Computed values

Q: What does HSE06@PBE give for an atomically thin sheet of In₆SSe₅ (remark: doubtful)?
A: The ionisation energy is 6.43 eV.

Q: What does SevenNet-0 (machine-learned potential) give for monoclinic CrNb₂Se₄ (C2/m) (+1% uniaxial strain along [100])?
A: The V/N is 19.7 Å³ per atom.
Measurements on unstrained CrNb2Se4 (C2/m) find a volume of 19.17 Å³/atom (diffraction).

Task: estimate the r²SCAN result for trigonal MoReS₈Ti₂ (P3m1) (remark: doubtful: the run may have ended in a false, metastable or unconverged electronic or spin state).
Answer: magnetic moment 0.00 μ_B/atom

Task: estimate the PBE+D3 result for hexagonal CaGa₂P₂ (P6₃/mmc).
Answer: min. optical phonon freq. at Γ (imag. as negative) 51.05 cm-1

Task: estimate the PBE result for LaTaTe (P4/nmm) (at 8 GPa).
Answer: D(E) averaged from about 0.2 eV below to about 0.2 eV above EF 1.441 states/eV per atom

Q: What does PBEsol give for trigonal CaCdSb₂Zn (P3m1) (+1% biaxial strain in the (0001) plane)?
A: The D(E) averaged from about 0.2 eV below to about 0.2 eV above EF is 0.044 states/eV per atom, the total energy per atom referenced to zero strain is 1.273 meV atom⁻¹ and the half-trace of the in-plane stress tensor (compression negative) is 0.894 GPa.

Task: estimate the MACE-MPA-0 (machine-learned potential) result for Ge2Sb2Se2Te3 (Cm) (-1.2% biaxial strain in the (001) plane).
Answer: V/N 29.9 Å³ per atom

Q: What does PBE give for L12 MnZn₃ (Pm-3m) (remark: not the ground state)?
A: The D(E) averaged from about 0.2 eV below to about 0.2 eV above EF is 0.576 states/eV per atom, the average band velocity magnitude at EF is 4.959 10⁵ m/s, the spin polarisation of the electronic states near the Fermi level is -30.26 %, the shear modulus (VRH average) is 47.71 GPa, the Hill Young's modulus EH is 120.7 GPa and the stiffness matrix element C11 is 121.9 GPa.

Task: estimate the PBE result for cubic Cr₈Fe₃Ge₃Si₂ (Pm-3m).
Answer: ΔHf 0.02 eV/atom

Task: estimate the PBEsol result for TlGa3AlP5 (R3m).
Answer: conduction-band effective mass 0.09 m0

Task: estimate the PBE result for cementite (CFe₃) (Pnma) (+2% uniaxial strain along [001]).
Answer: longest C bond length in the first coordination shell 2.014 angstrom and mean transverse normal strain -0.593 %

Task: estimate the PBEsol result for CoAu2In3 (P3m1).
Answer: D_calc 11.43 g/cm3, mean distance to the closest neighbouring atom 2.749 angstrom, unit-cell edge length a 3.207 angstrom, cell length c 13.01 angstrom and average distance from the Co site to its 6 nearest neighbors 2.618 angstrom